{"compound": "Hf6TeSe3", "space_group": "Amm2", "system": "+1% biaxial strain in the (001) plane", "method": "r2SCAN+rVV10", "density of states within about 0.2 eV of the Fermi level [states/eV per atom]": 0.332, "energy relative to the unstrained cell [meV/atom]": 3.439, "mean in-plane stress, positive in tension [GPa]": 2.466}
{"compound": "N5Ti4", "space_group": "I4/m, #87", "method": "GFN1-xTB (tight binding)", "volume [Å³ per atom]": 9.4}
{"compound": "L12 FeNi3", "space_group": "Pm-3m, #221", "system": "+2.4% (001) biaxial strain", "observed": "unstrained FeNi3 (Cu3Au type (L1_2), Pm-3m): ordered moment = 2.97 μB (for Fe, 298 K, neutron diffraction and magnetization)", "method": "HSE06", "density of states within about 0.2 eV of the Fermi level [states/eV per atom]": 0.167, "spin polarisation near the Fermi level [%]": 19.40, "largest spin moment on one atom [μB]": 3.574, "energy relative to the unstrained cell [meV/atom]": 8.568, "mean in-plane stress, positive in tension [GPa]": 4.771}
{"compound": "xenotime-type O4PSc", "method": "HSE06", "calculated smallest direct gap [eV]": 7.033}
{"compound": "N4Ti3", "space_group": "Pnma, #62", "method": "HSE06", "formation energy [eV per atom]": -1.49}
{"compound": "AsCu2NaTe4", "space_group": "I-42m, #121", "method": "HSE06", "calculated band gap [eV]": 0.99}
{"compound": "Ag2MgSSe3Si", "space_group": "Cm, #8", "method": "PBEsol", "remark": "doubtful", "mean electronic relative permittivity": 7.241, "long-wavelength refractive index (mean over directions)": 2.691}
{"compound": "In3S6Sc2Y", "space_group": "C2/m, #12", "method": "PBEsol", "remark": "without LO-TO splitting", "highest zone-center phonon frequency [cm⁻¹]": 292}
{"compound": "alpha-O5V2", "space_group": "Pmmn, #59", "system": "-0.5% (001) biaxial strain", "observed": "unstrained O5V2 (orthorhombic layered (Pmmn)): optical gap = 2.3 eV (single crystal, 300 K, transmission EELS)", "method": "HSE06", "calculated band gap [eV]": 3.48}
{"compound": "Ba2O6TeZn", "space_group": "Fm-3m, #225", "method": "PET-OMAD-S (machine-learned potential)", "longitudinal speed of sound in a polycrystal [km/s]": 5.543, "transverse speed of sound in a polycrystal [km/s]": 3.034, "elastic Debye temperature [K]": 421.0}
{"compound": "Ga2MgS3Se", "space_group": "P1, #1", "method": "r2SCAN+rVV10", "mean electron effective mass [electron masses]": 0.27}
{"compound": "BeZn3Se4", "space_group": "Pm", "method": "PBEsol", "formation energy [eV per atom]": -0.68}
{"compound": "Ba2Ir2CoRhB4", "space_group": "C222", "method": "PBEsol", "density of states within about 0.2 eV of the Fermi level [states/eV per atom]": 0.275}
{"compound": "ordered Si0.25Sn0.75O2", "space_group": "C2/m, #12", "method": "HSE06", "calculated smallest direct gap [eV]": 3.198}
{"compound": "AsNi5Zr", "space_group": "P4/mmm, #123", "method": "PET-OMat-S (machine-learned potential)", "formation energy [eV per atom]": -0.35}
{"compound": "Co2O3Sr", "space_group": "Cmmm, #65", "method": "PBEsol", "remark": "doubtful", "net magnetic moment [μB per atom]": 0.45}
{"compound": "GaNiRuSc", "space_group": "F-43m, #216", "method": "PET-OMat-S (machine-learned potential)", "bulk modulus [GPa]": 153}
{"compound": "HfS6SnZr", "space_group": "Cm, #8", "system": "-1% (001) biaxial strain", "method": "r2SCAN+D3(BJ)", "volume [Å³ per atom]": 22.5}
{"compound": "ordered Hf0.5Zr0.5N", "space_group": "R-3m, #166", "method": "LDA", "formation energy [eV per atom]": -2.20}
{"compound": "VTe2", "space_group": "P-6m2", "system": "on the lattice of MoTe2", "method": "TASK", "net magnetic moment [μB per atom]": 0.33}
{"compound": "GeO8SSe", "space_group": "Cm, #8", "method": "rVV10", "volume [Å³ per atom]": 13.5}
{"compound": "beta-Y2Si2O7", "space_group": "C2/m", "system": "+1% biaxial strain in the (001) plane", "method": "MACE-MPA-0 (machine-learned potential)", "energy relative to the unstrained cell [meV/atom]": 1.561, "mean in-plane stress, positive in tension [GPa]": 1.856}
{"compound": "Sb3InSe2S2Te2", "space_group": "Cm", "method": "LDA", "hole mass (harmonic mean over directions) [m_e]": 0.247}
{"compound": "AlAsIn3N2P", "space_group": "P1, #1", "method": "r2SCANh", "volume [Å³ per atom]": 18.8}
{"compound": "Hf2InMg", "space_group": "Fm-3m, #225", "method": "LDA", "remark": "without LO-TO splitting", "highest zone-center phonon frequency [cm⁻¹]": 255}
{"compound": "CaIn4La", "space_group": "Imm2, #44", "method": "PBEsol", "remark": "without LO-TO splitting", "highest zone-center phonon frequency [cm⁻¹]": 164}
{"compound": "AgAlO2S2Zn2", "space_group": "Fmm2, #42", "method": "r2SCAN+D4", "remark": "doubtful", "static dielectric constant": 9.8}
{"compound": "Cu2HgSiSeTe3", "space_group": "Cm", "system": "-3.6% uniaxial strain along [100], other dimensions held", "method": "PET-OMAD-S (machine-learned potential)", "remark": "without LO-TO splitting", "highest zone-center phonon frequency [cm⁻¹]": 384}
{"compound": "CsNbO6Te", "space_group": "P312, #149", "method": "AM05", "mean electronic relative permittivity": 3.457, "long-wavelength refractive index (mean over directions)": 1.859, "birefringence (extraordinary less ordinary index)": -0.371}
{"compound": "wurtzite MgTe", "system": "+1.5% [11-20]/[0001] shear strain", "observed": "unstrained MgTe (β, wurtzite, P63mc): band gap = 3.49 eV (direct)", "method": "PBEsol", "calculated band gap [eV]": 2.36}
{"compound": "As4CdHgSr4", "space_group": "Cm, #8", "method": "PET-MAD-S 1.6 (machine-learned potential)", "transverse speed of sound in a polycrystal [km/s]": 1.928, "elastic Debye temperature [K]": 208.4}
{"compound": "AlO4Ta", "space_group": "I41md, #109", "observed": "AlO4Ta (C2/m): thermal conductivity = 3.9 W/(m K) (polycrystal, 94.5% dense, 298 K, laser flash with DSC heat capacity)", "method": "r2SCAN", "remark": "doubtful", "mean lattice thermal conductivity at 300 K [W/(m K)]": 10.56, "lattice thermal conductivity across the c axis at 300 K [W/(m K)]": 10.53, "mean lattice thermal conductivity at 300 K with a single isotope of each element [W/(m K)]": 10.57}